Sr4P2BrI (R-3m); PET-OMat-S (machine-learned potential); incompressibility 28 GPa
molybdenum phosphide (P-6m2, No. 187), -1.5% biaxial strain in the (11-20) plane; HSE06 (remark: without LO-TO splitting); ω<sub>max</sub>(Γ) 438 cm^-1; vs experiment: unstrained MoP (P-6m2): highest zone-centre phonon = 409 cm⁻¹ (single crystal, Raman at room temperature)
SnInAgTa (Pmmm, No. 47); PET-OMAD-S (machine-learned potential); incompressibility 113 GPa
Ti<sub>2</sub>Ge (P4/nmm, No. 129); PBEsol; density of states within about 0.2 eV of the Fermi energy 0.873 states/eV per atom
Li2AuSi (F-43m); r2SCAN; room-temperature resistivity 10.4 uOhm cm
Mg2Cd2Se3S (Imm2); r2SCAN; heat of formation -1.08 eV per atom
hexagonal perovskite barium nickelate; PBEsol (remark: doubtful); direction-averaged optical dielectric constant 6.325; n<sub>∞</sub> (orientational average) 2.515
Mg<sub>2</sub>Ca<sub>2</sub>AsS<sub>2</sub>Cl (Imm2, No. 44), on the lattice of Ca2Mg2AsSe2Cl; vdW-DF3-opt1; calculated bandgap energy 1.45 eV
Al<sub>7</sub>InN<sub>5</sub>As<sub>2</sub>P (Pm, No. 6); MACE-MPA-0 (machine-learned potential); longitudinal sound speed in the polycrystalline material 6.931 km/s; transverse acoustic velocity v<sub>T</sub> in polycrystalline form 3.448 km/s; Debye temperature from elastic constants 467.5 K
BaGeS<sub>2</sub> (Pm, No. 6); WC; calculated bandgap energy 1.01 eV
Cu<sub>2</sub>MgSe<sub>2</sub> (P-3m1, No. 164); PBEsol; Debye temperature from elastic constants 300.2 K
ordered MgSiAs<sub>0.5</sub>P<sub>1.5</sub> (C2, No. 5); PBEsol; longitudinal sound speed in the polycrystalline material 6.520 km/s; transverse acoustic velocity v<sub>T</sub> in polycrystalline form 3.392 km/s; Debye temperature from elastic constants 407.5 K